Computed values

* 2H-WSe2: HSE calculated smallest direct gap 1.935 eV [measured: smallest direct gap = 1.69 eV (0 K, reflectance of the A exciton)]
* V6Nb (R-3): HSEsol (remark: doubtful: it relaxed to a cell whose proportions differ from the given one's by over 8%) density of states within about 0.2 eV of the Fermi level 0.944 states/eV per atom
* MgHgSn2P4 (I-4): GGA-PBEsol elastic Debye temperature 272.6 K
* AgInTe2 (R-3m): r²SCAN mean Fermi velocity 5.861 10⁵ m/s
* AgSbSe2 (Pnma): MACE-MPA-0+D3(BJ) (machine-learned potential) formation energy -0.2 eV/atom [measured: AgSbSe2 (Fm-3m): formation enthalpy = -91 kJ/mol (298 K, EMF)]
* NbGe2 (I4/mmm): PET-OMat-S (machine-learned potential) shear modulus (Hill average) 80.53 GPa, Young's modulus (Hill average) 199.2 GPa, elastic constant C11 178.7 GPa, elastic constant C12 127.5 GPa, elastic constant C13 67.50 GPa, elastic constant C33 253.1 GPa
* Nb3Ru2Cu (P4/mmm): GGA-PBEsol density of states within about 0.2 eV of the Fermi level 0.950 states/eV per atom, Drude plasma energy (mean over directions) 4.797 eV, Drude plasma energy (in the basal plane) 5.034 eV, Drude plasma energy (along c) 4.286 eV, resistivity times mean free path, ρλ (mean over directions) 8.583 10⁻¹⁶ Ω m², resistivity times mean free path, ρλ (in the basal plane) 7.846 10⁻¹⁶ Ω m²
* SrAuZn2Ge (I4mm): OFR2 (remark: doubtful: it includes the strain energy of another functional's geometry) formation energy -0.5 eV/atom